{"compound": "tetragonal La5Ru2Ag", "space_group": "I4/mcm", "method": "DFT (r2SCAN)", "volume [Å³ per atom]": 28}
{"compound": "Cs10Po4Se", "space_group": "I4/m", "method": "r2SCAN+rVV10", "volume [Å³ per atom]": 59}
{"compound": "orthorhombic Ba3Y2NpO9", "space_group": "Immm", "method": "r2SCAN+U", "volume [Å³ per atom]": 16}
{"compound": "triclinic Mn(N2H5)2(SO4)2", "space_group": "P-1", "method": "r2SCAN+U+rVV10", "volume [Å³ per atom]": 9, "experiment": "volume = 8.91 Å³/atom (120 K, diffraction)"}
{"compound": "orthorhombic MnNi4", "space_group": "Immm", "method": "DFT (r2SCAN)", "volume [Å³ per atom]": 11}
{"compound": "monoclinic Nb3VRu", "space_group": "C2/m", "method": "DFT (r2SCAN)", "volume [Å³ per atom]": 16}
{"compound": "tetragonal NbFeIrPt", "space_group": "I-4m2", "method": "DFT (r2SCAN)", "volume [Å³ per atom]": 15}
{"compound": "monoclinic Tl2SrPuSe4", "space_group": "P2/m", "method": "r2SCAN+rVV10", "volume [Å³ per atom]": 30}
{"compound": "RbCoRhCl6", "space_group": "C2", "method": "r2SCAN+U+rVV10", "volume [Å³ per atom]": 27}
{"compound": "NiPd5Al6", "space_group": "Immm", "method": "DFT (r2SCAN)", "volume [Å³ per atom]": 14}
{"compound": "hexagonal Ni2InSi", "space_group": "P63/mmc", "method": "DFT (r2SCAN)", "volume [Å³ per atom]": 14}
{"compound": "triclinic Ba2Cu(AsO4)2", "space_group": "P-1", "method": "r2SCAN+U", "volume [Å³ per atom]": 15}
{"compound": "rhombohedral BaCu4P2", "space_group": "R-3m", "method": "DFT (r2SCAN)", "volume [Å³ per atom]": 17}
{"compound": "tetragonal Ag2CuSnSe4", "space_group": "I-4", "method": "r2SCAN+rVV10", "volume [Å³ per atom]": 25}
{"compound": "monoclinic CsCrO3(OH)", "space_group": "P21/c", "method": "DFT (r2SCAN)", "volume [Å³ per atom]": 17}
{"compound": "La2Pd", "space_group": "Pnma", "method": "DFT (r2SCAN)", "volume [Å³ per atom]": 29}
{"compound": "tetragonal Ba2CaAg3Sn4", "space_group": "P-4m2", "method": "DFT (r2SCAN)", "volume [Å³ per atom]": 29}
{"compound": "cubic In3AlF6", "space_group": "Fm-3m", "method": "DFT (r2SCAN)", "volume [Å³ per atom]": 17}
{"compound": "rhombohedral BaAg8Se6", "space_group": "R-3", "method": "r2SCAN+rVV10", "volume [Å³ per atom]": 24}
{"compound": "triclinic C10H24Cl3CuN", "space_group": "P-1", "method": "r2SCAN+rVV10", "volume [Å³ per atom]": 9}
{"compound": "orthorhombic Ti3PtN", "space_group": "Imma", "method": "DFT (r2SCAN)", "volume [Å³ per atom]": 14}
{"compound": "orthorhombic CsGaHP3O10", "space_group": "Pca21", "method": "DFT (r2SCAN)", "volume [Å³ per atom]": 14, "experiment": "CsGaHP3O10 (C2): volume = 14.22 Å³/atom (295 K, diffraction)"}
{"compound": "hexagonal La3PtIn3Ge2", "space_group": "P-62m", "method": "DFT (r2SCAN)", "volume [Å³ per atom]": 25}
{"compound": "tetragonal Rh2PtInB", "space_group": "P4/mmm", "method": "DFT (r2SCAN)", "volume [Å³ per atom]": 14}
{"compound": "tetragonal Ti4RhBi2", "space_group": "I4/mcm", "method": "DFT (r2SCAN)", "volume [Å³ per atom]": 20}
{"compound": "monoclinic Ba2Hg3Sb2", "space_group": "C2/m", "method": "r2SCAN+rVV10", "volume [Å³ per atom]": 31}
{"compound": "4H-Au", "method": "DFT (r2SCAN)", "volume [Å³ per atom]": 18, "experiment": "Au (Fm-3m): volume = 16.96 Å³/atom (diffraction)"}
{"compound": "monoclinic Ti4MoBi", "space_group": "C2/m", "method": "DFT (r2SCAN)", "volume [Å³ per atom]": 18}
{"compound": "tetragonal Mn5SiB2", "space_group": "I4/mcm", "method": "DFT (r2SCAN)", "volume [Å³ per atom]": 10}
{"compound": "orthorhombic Rb2TlBaBr5", "space_group": "Cmc21", "method": "r2SCAN+rVV10", "volume [Å³ per atom]": 40}
{"compound": "trigonal Ti2Rh3Ga", "space_group": "P-3m1", "method": "DFT (r2SCAN)", "volume [Å³ per atom]": 14}
{"compound": "orthorhombic Eu2Re2O7", "space_group": "Ima2", "method": "DFT (r2SCAN)", "volume [Å³ per atom]": 13}